crystal, space group, system, theory, remark, result, expt.
trigonal YSc2S3, P-3m1, -, HSE, without LO-TO splitting, highest-frequency Γ mode without LO–TO splitting 317 cm-1, -
ZrTa2C, Cmmm, +1% biaxial strain in the (001) plane, GGA-PBEsol, without LO-TO splitting, highest-frequency Γ mode without LO–TO splitting 747 cm-1, -
monoclinic YAs2P, Pm, -, r²SCAN, -, DOS within ~0.2 eV of EF 0.040 states/eV per atom, -
orthorhombic NbRu3, Pmm2, -, HISS, -, DOS within ~0.2 eV of EF 0.757 states/eV per atom; mean carrier speed at the Fermi energy 4.687 10⁵ m/s, -
trigonal CrTiSi3C5, P3m1, -, PET-OMat-S (machine-learned potential), -, lowest optical-branch frequency at the BZ center (negative for an imaginary mode) 94.44 cm-1, -
monoclinic TiNbMoSi6, P2, -, GGA-PBEsol, without LO-TO splitting, highest-frequency Γ mode without LO–TO splitting 419 cm-1, -
orthorhombic MgY2O4, Cmcm, -, GGA-PBEsol, -, highest Γ-point phonon frequency of the simulation cell 577.9 cm-1, -
TlCoF6, R-3, -, r²SCAN, -, magnetic moment per atom 0.5 μ_B/atom, -
tetragonal YCoSi, P4/nmm, -, vdW-DF-cx, -, DOS within ~0.2 eV of EF 0.958 states/eV per atom; largest local magnetic moment (spin contribution) 0.000 Bohr magnetons, -
rhombohedral SiP, R-3m, at 1.5 gigapascals, HSE06+D3(BJ), -, calculated lowest direct band-gap energy E_dir 2.473 eV, SiP (Cmc21) at ambient pressure: band gap 1.71 eV
cubic ZrV4W, F-43m, -, HSE, -, lowest optical-branch frequency at the BZ center (negative for an imaginary mode) 155.7 cm-1, -
trigonal Sc2AlN3, P-3m1, "(0001) biaxial strain, ε∥ = -1.5%, ε⊥ = 0", evGW0@PBEsol, -, calculated lowest direct band-gap energy E_dir 3.031 eV, -
rhombohedral ordered Mg0.25Cd0.75Te, R3m, -, GGA-PBEsol, -, lowest optical-branch frequency at the BZ center (negative for an imaginary mode) 23.28 cm-1, -
YVO4, I41/amd, -, r²SCAN, -, unit-cell edge length a 7.128 Å; length of lattice vector c 6.285 Å; density 4.240 g/cm³; average nearest-neighbor distance ⟨dNN⟩ 1.806 Å; d_min(Y–first shell) 2.303 Å; largest Y–ligand distance in the first coordination shell 2.435 Å, "a = 7.12, c = 6.29 Å (zircon), density 4.22 g/cm³ (298 K)"
cubic TaFeAuAl, F-43m, -, PBEsol+DMFT, not the ground state, maximum dynamically screened moment of a d shell in the paramagnetic state 1.605 Bohr magnetons; largest instantaneous d-shell moment m_inst 2.129 Bohr magnetons, -
cubic TaMn4Ru, F-43m, -, rVV10, -, DOS within ~0.2 eV of EF 1.053 states/eV per atom, -